{"compound": "HfW3N2", "space_group": "P4mm", "system": "neutral W vacancy (site 3 of 3), 24-atom cell, from the pure elements", "method": "revTPSS", "remark": "doubtful: it includes the strain energy of another functional's geometry", "formation energy [eV]": 0.74}
{"compound": "Ba2TiRuO6", "space_group": "P4/mmm", "system": "neutral Ru vacancy, 40-atom cell", "method": "PBEsol+DMFT", "largest lasting moment of a d shell in the paramagnet [μB]": 1.708, "largest instantaneous moment of a d shell [μB]": 2.272}
{"compound": "RuRh2Co", "space_group": "P4/mmm", "system": "(110) slab, 7.5 Å film", "method": "r2SCAN", "net magnetic moment [μB per atom]": 0.86}
{"compound": "Hf5TiC3N3", "space_group": "P3m1", "system": "B substituting for C (site 1 of 3), 1 in 9", "method": "optPBE-vdW", "density of states within about 0.4 eV of the Fermi level [states/eV per atom]": 0.236}
{"compound": "Pb3Se2Te", "space_group": "P2/m", "system": "(110) slab, 3.8 Å film", "method": "HSE06", "electron affinity [eV]": 3.73}
{"compound": "MgSnCoF6", "space_group": "P312", "system": "(11-20) slab, 5.3 Å film", "method": "r2SCAN", "surface energy [J/m²]": 0.40}
{"compound": "Ca3PdAg2", "space_group": "P4/mmm", "system": "Pt at the Pd position, 1 in 4", "method": "PET-OMat-S (machine-learned potential)", "substitution energy [eV]": -0.49}
{"compound": "Ta2WCu", "space_group": "P4/mmm", "system": "(110) slab, 4.6 Å film", "method": "HSE06", "work function [eV]": 4.59}
{"compound": "LaPdZnGe2", "space_group": "I-4m2", "system": "Ni at the Zn position, 1 in 5", "method": "r2SCAN", "density of states within about 0.4 eV of the Fermi level [states/eV per atom]": 0.336}
{"compound": "Ta4W5Mo", "space_group": "P4/mmm", "method": "PET-MAD-S 1.6 (machine-learned potential)", "volume [Å³ per atom]": 16.6}
{"compound": "molybdenum(VI) oxide-II", "space_group": "P21/m", "system": "Zn at the Mo position, 25% Zn", "method": "PBEsol+SOC", "net spin moment of the cell [μB]": 3.999, "largest spin moment on one atom [μB]": 1.342, "largest orbital moment on one atom, in size [μB]": 0.011}
{"compound": "CaZnPH", "space_group": "P63mc", "system": "(11-20) slab, 9.9 Å film", "method": "PBEsol", "electron affinity [eV]": 3.02}
{"compound": "MgScGa", "space_group": "Pnma", "system": "(001) slab, 16.6 Å film", "method": "BEEF-vdW", "work function [eV]": 4.04}
{"compound": "BaSrO2", "space_group": "P4/mmm", "method": "SG4", "shear modulus (Hill average) [GPa]": 44.95, "Young's modulus (Hill average) [GPa]": 114.1, "elastic constant C11 [GPa]": 140.1, "elastic constant C12 [GPa]": 58.03, "elastic constant C13 [GPa]": 48.17, "elastic constant C33 [GPa]": 151.5}
{"compound": "Sr2RhGa6", "space_group": "P-3m1", "system": "(10-10) slab, 15.6 Å film", "method": "PET-MAD-S 1.6 (machine-learned potential)", "surface energy [J/m²]": 0.57}
{"compound": "Al3As2Sb", "space_group": "Pmn21", "system": "(010) slab, 12.4 Å film", "method": "PET-OMAD-S+D3(BJ) (machine-learned potential)", "surface energy [J/m²]": 0.87}
{"compound": "Mg2Zr2Ti", "space_group": "I4/mmm", "system": "neutral native Zr interstitial, 65-atom cell, from the pure elements", "method": "PET-OMat-S (machine-learned potential)", "formation energy [eV]": 2.78}
{"compound": "Hf2ZrNbS8", "space_group": "Pm", "system": "2D sheet, 1 layer", "method": "rev-vdW-DF2", "work function [eV]": 5.65}
{"compound": "Cu2Sb-type manganese aluminum germanide", "space_group": "P4/nmm", "system": "Ru at the Mn position, 1 in 8", "method": "HSE06", "remark": "doubtful: it includes the strain energy of another functional's geometry", "substitution energy [eV]": -1.42}
{"compound": "Ba3MgGe2", "space_group": "Ibam", "system": "(010) slab, 15.3 Å film", "method": "HSE06", "electron affinity [eV]": 1.67}
{"compound": "Pd5Sn2", "space_group": "Ibam", "method": "r2SCAN", "lattice constant a [Å]": 6.539, "lattice constant b [Å]": 12.60, "lattice constant c [Å]": 5.702, "density [g/cm³]": 10.88, "mean distance to the nearest neighbour [Å]": 2.697, "shortest distance between two atoms [Å]": 2.677}
{"compound": "CeNiAl4", "space_group": "Cmcm", "method": "PET-OMat-S (machine-learned potential)", "volume [Å³ per atom]": 17.7, "lab value": "volume = 18.17 Å³/atom (diffraction)"}
{"compound": "orthorhombic beryllium silicon nitride", "system": "Ge at the Si position, 1 in 8", "method": "HSE06", "theoretical widest gap near the Fermi level [eV]": 6.473, "theoretical gap between filled and empty levels [eV]": 6.473}
{"compound": "Ruddlesden-Popper SrGd2Al2O7", "system": "neutral Al vacancy, 48-atom cell", "method": "r2SCAN", "remark": "doubtful", "largest spin moment on one atom [μB]": 6.927}